Calculated properties

When rhombohedral PbNaSeCl (R3m) is calculated with DFT (LDA), the volume is 25.3 Å³/atom.
We ran DFT (LDA) on D03 AlFe3 (remark: doubtful: the run may have ended in a false, metastable or unconverged electronic or spin state; without LO-TO splitting) and found that its highest zone-center phonon frequency is 392 cm-1.
We ran rev-vdW-DF2 on tetragonal BiSnO2I (I4mm) and found that its bulk modulus is 40 GPa.
When monoclinic intermetallic AgSn2Bi3 (Cc) is calculated with r²SCAN+rVV10, the density of states within about 0.4 eV of the Fermi level is 0.182 states/eV per atom.
When NiAs2 (C2/c) is calculated with DFT (PBEsol), the shear modulus (Hill average) is 50.29 GPa, the Young's modulus (Hill average) is 127.4 GPa, the Poisson's ratio (Hill average) is 0.266, the longitudinal speed of sound in a polycrystal is 4.830 km/s and the transverse speed of sound in a polycrystal is 2.726 km/s.
We ran DFT (r2SCAN) on HfPb2GeO8 (Cmm2) (remark: without LO-TO splitting) and found that its highest zone-center phonon frequency is 759 cm-1.
We ran r²SCAN+D3(BJ)-ATM on hexagonal tantalum molybdenum nitride Ta2Mo3N5 (P-6m2) and found that its formation energy is -0.78 eV/atom.
When tetragonal gallium aluminum nitride GaAl2N3 (I-4m2) (-4.5% uniaxial strain along [001], other dimensions held) is calculated with PBE0, the calculated smallest direct gap is 5.668 eV. As measured, GaAl2N3 (alloy, P63mc) has a band gap of 4.87 eV (film, optical transmittance and reflectance).
When Al6As5Sb (Pmm2) (on the lattice of Ga6As5Sb) is calculated with hybrid DFT (HSE06), the calculated band gap is 1.52 eV.
We ran MS1 on Au2SnSb (R3m) (remark: doubtful: it includes the strain energy of another functional's geometry) and found that its formation energy is -0.13 eV/atom.
We ran M08-HX on tetragonal gallium aluminum phosphide Ga2AlP3 (I-4m2) (at 3 GPa) and found that its calculated smallest direct gap is 4.516 eV.
We ran PET-OMat-S (machine-learned potential) on tetragonal hafnium niobium antimonide Hf2NbSb (P4/mmm) and found that its shear modulus (Hill average) is 60.55 GPa, its Young's modulus (Hill average) is 156.3 GPa, its elastic constant C11 is 194.3 GPa, its elastic constant C12 is 118.5 GPa, its elastic constant C13 is 63.64 GPa and its elastic constant C33 is 241.6 GPa.
We ran DFT (r2SCAN) on tetragonal sodium bismuth titanium oxide NaBiTi2O6 (P4mm) (remark: doubtful) and found that its lattice constant c is 4.403 Å.
We ran MACE-MPA-0 (machine-learned potential) on hexagonal intermetallic AuSn (P6/mmm) (remark: doubtful: it relaxed to a cell whose proportions differ from the given one's by over 8%) and found that its lowest optical phonon at the zone centre (negative if imaginary) is -30.98 cm⁻¹.
We ran DFT (PBEsol) on tetragonal mercury gallium aluminum selenide HgGaAlSe4 (I-4) and found that its mean electron effective mass is 0.14 m_e.
We ran DFT (r2SCAN) on tetragonal calcium palladium gallium germanide CaPdGa2Ge (I4mm) (remark: without LO-TO splitting) and found that its highest zone-center phonon frequency is 230 cm-1.
When monoclinic silver gold gallium fluoride Ag2AuGaF6 (C2/m) is calculated with PET-MAD-S 1.6 (machine-learned potential) (remark: without LO-TO splitting), the highest zone-center phonon frequency is 548 cm-1.
We ran hybrid DFT (HSE06) on trigonal barium niobium tin oxide Ba3NbSn2O9 (P-3m1) and found that its formation energy is -2.42 eV/atom.
We ran HSEsol+SOC on rhombohedral ordered Mg0.2Cd0.8Te (R3m) (+2.25% uniaxial strain along [1-100], other dimensions held) and found that its calculated smallest direct gap is 1.212 eV.
When Cd5SSe4 (R3m) is calculated with DFT (r2SCAN), the density is 5.372 g/cm³, the mean distance to the nearest neighbour is 2.621 Å, the lattice constant a is 4.300 Å, the lattice constant c is 52.70 Å and the mean distance from the Cd site to its 4 nearest neighbours is 2.634 Å.
When TaCo2Al (P4/mmm) is calculated with hybrid DFT (HSE06), the elastic constant C13 is 144.1 GPa, the elastic constant C33 is 380.6 GPa, the elastic constant C44 is 124.5 GPa, the Poisson's ratio (Hill average) is 0.297, the longitudinal speed of sound in a polycrystal is 5.779 km/s and the transverse speed of sound in a polycrystal is 3.103 km/s.
We ran PET-OMAD-S (machine-learned potential) on orthorhombic Al3P2As (Imm2) (+1.6% biaxial strain in the (001) plane) and found that its volume is 21.5 Å³/atom.
When monoclinic strontium copper indium selenide SrCuInSe3 (P21/m) is calculated with DFT (PBEsol), the calculated band gap is 0.15 eV.
When tetragonal In2BP3 (I-4m2) (-1.5% uniaxial strain along [001]) is calculated with SOGGA, the energy relative to the unstrained cell is 1.491 meV/atom and the uniaxial stress, positive in tension is -1.544 GPa.
We ran DFT (r2SCAN) on tetragonal magnesium silver titanium selenide MgAg2TiSe4 (I-4) (+1.5% shear strain between [110] and [001]) (remark: without LO-TO splitting) and found that its highest zone-center phonon frequency is 322 cm-1.
We ran DFT (r2SCAN) on CuCdGaS3 (Cm) (-3% biaxial strain in the (001) plane) and found that its calculated smallest direct gap is 0.640 eV.
When hexagonal MgCN2 (P63/mmc) is calculated with DFT (PBEsol) (remark: without LO-TO splitting), the highest zone-center phonon frequency is 2256 cm-1.
We ran hybrid DFT (HSE06) on Mg2ScSn (P4/mmm) (-1.2% biaxial strain in the (001) plane) and found that its lowest optical phonon at the zone centre (negative if imaginary) is 143.9 cm⁻¹.
When orthorhombic intermetallic Zr2AuZn (Cmmm) is calculated with MS-PBEl, the formation energy is -0.45 eV/atom.
When hexagonal SnMg4C2Sb (P-6m2) is calculated with DFT (PBEsol) (remark: without LO-TO splitting), the highest zone-center phonon frequency is 501 cm-1.
We ran AM05 on orthorhombic tungsten silicide WSi2 (Fddd) and found that its density of states within about 0.2 eV of the Fermi level is 0.299 states/eV per atom.
When CsRbAuF6 (Cm) (+3% biaxial strain in the (010) plane) is calculated with hybrid DFT (HSE06) (remark: doubtful: the average over energy may be far from the value at the Fermi level itself, and can even change the other way), the density of states within about 0.2 eV of the Fermi level is 0.585 states/eV per atom.